Calculated properties

ordered IrGe₀.₂₅Si₀.₇₅ (No. 146); MACE-MPA-0 (machine-learned potential); elastic constant C44: 84.49 GPa
Cd₃Se₂Te (No. 156), [0001] axis strained uniaxially by +0.75%; bond-order (force field); energy relative to the unstrained cell: 0.307 meV/atom; uniaxial stress, positive in tension: 0.448 GPa
ThCr2Si2-type Co₂BaAs₂ (No. 139); AM05 (remark: doubtful: it includes the strain energy of another functional's geometry); formation energy: -0.6 eV/atom
WSiO4 (I-4m2); GGA-PBEsol; theoretical band gap: 0.0 eV
ordered InP₀.₅As₀.₅ (No. 115), shear strain of +4.5% between the [110] and [001] directions; GGA-PBE; energy relative to the unstrained cell: 6.188 meV/atom; shear stress: 1.609 GPa
tantalum nitride (Ta₄N₅) (No. 87), +2% (110) biaxial strain; GGA-PBEsol; density of states within about 0.2 eV of the Fermi level: 0.181 states/eV per atom; energy relative to the unstrained cell: 17.72 meV/atom; mean in-plane stress, positive in tension: 12.61 GPa
Li2O (Fm-3m); GGA-PBE; hole mass (harmonic mean over directions): 1.372 m_e
Ta₃Si₅C₈ (No. 81); r²SCAN; density of states within about 0.4 eV of the Fermi level: 0.347 states/eV per atom
ordered Mg₀.₁₂₅Zn₀.₈₇₅Te (No. 6); GGA-PBEsol; formation energy: -0.4 eV/atom
cobalt nickel silicide (CoNi₂Si₆) (No. 164), +1% biaxial strain parallel to (0001), zero out-of-plane strain; DFT-LDA; density of states within about 0.2 eV of the Fermi level: 0.213 states/eV per atom
BeY2As2Te (P-6m2); GGA-PBEsol; density: 4.484 g/cm³; mean distance to the nearest neighbour: 2.492 Å; lattice constant a: 4.328 Å; lattice constant c: 10.60 Å; mean distance from the Y site to its 3 nearest neighbours: 2.778 Å
cinnabar-type HgTe; GGA-PBEsol; lowest optical phonon at the zone centre (negative if imaginary): 20.85 cm⁻¹
monoclinic WP₂, [001] axis strained uniaxially by +1.2%; GGA-PBE; density of states within about 0.2 eV of the Fermi level: 0.280 states/eV per atom; energy relative to the unstrained cell: 1.855 meV/atom; uniaxial stress, positive in tension: 3.476 GPa
copper indium oxide (CuInO₂) (No. 99), pressurized to 16 GPa; GGA-PBE; volume: 11 Å³/atom [observed: CuInO2 (R-3m) at ambient pressure: volume 13.60 Å³/atom (diffraction)]
lithium vanadium cadmium oxide (LiV₄Cd₃O₁₂) (No. 148); r²SCAN; magnetic moment: 0.1 μB/atom
magnesium copper oxide (MgCuO₂) (No. 187); MACE-MPA-0 (machine-learned potential) (remark: without LO-TO splitting); highest zone-center phonon: 496 cm-1
iridium arsenide (IrAs₃) (No. 204); r²SCAN; theoretical band gap: 0.4 eV
gallium aluminum oxide (GaAlO₃) (No. 146), +2.25% (0001) biaxial strain; GGA-PBE; strain normal to the (0001) plane: -1.050 %
WTaNbMo3 (Cmm2); PET-OMat-S (machine-learned potential); bulk modulus: 234 GPa
SiGe (Amm2), +2.4% biaxial strain in the (100) plane; PBE+SOC; volume: 23 Å³/atom
intermetallic HfVMn (No. 74), [001] axis strained uniaxially by +2%; PBE+SOC; theoretical band gap: 0.0 eV
CdCo3O4 (P3m1); GGA-PBE; volume: 13 Å³/atom
scheelite-type ReNaO₄, +1.2% (001) biaxial strain; r2SCAN+rVV10; hole mass (harmonic mean over directions): 3.175 m_e
intermetallic Be₁₂V (No. 139); PET-OMat-S (machine-learned potential); volume: 8 Å³/atom
Zn₃MgGeO₆ (No. 160); SevenNet-l3i5 (machine-learned potential); elastic constant C11: 87.98 GPa; elastic constant C12: 225.4 GPa; elastic constant C13: 105.4 GPa; elastic constant C33: 201.2 GPa; elastic constant C44: 39.72 GPa
ordered Ge₀.₅Si₂.₅N₄ (No. 6); GGA-PBE; volume: 11 Å³/atom
LaVN2 (P4/mmm); PET-OMat-S (machine-learned potential) (remark: not the ground state; without LO-TO splitting); highest zone-center phonon: 533 cm-1
europium nickel germanide (EuNi₂Ge₂) (No. 139), [110] axis strained uniaxially by -0.5%; GGA-PBE; mean transverse strain: 0.172 %
orthorhombic CaCl₂ (No. 58), +2.4% biaxial strain parallel to (010), zero out-of-plane strain; HSE06@PBE; theoretical band gap: 6.7 eV [observed: unstrained CaCl2 (Pnnm): band gap 10.5 eV (single crystal, XPS and quantum yield)]
CdSnSSe, ultrathin sheet; GGA-PBEsol; lattice constant a: 4.158 Å; lattice constant b: 4.299 Å; mean distance to the nearest neighbour: 2.558 Å; height between the outermost atoms: 2.713 Å
ordered AgTa₀.₅Nb₀.₅O₃ (No. 146), +2% (0001) biaxial strain; GGA-PBEsol; hole mass (harmonic mean over directions): 2.064 m_e; energy relative to the unstrained cell: 6.425 meV/atom; mean in-plane stress, positive in tension: 4.413 GPa
chromium manganese oxide (CrMnO₄) (No. 65); revPBE (remark: doubtful: it includes the strain energy of another functional's geometry); formation energy: -1.6 eV/atom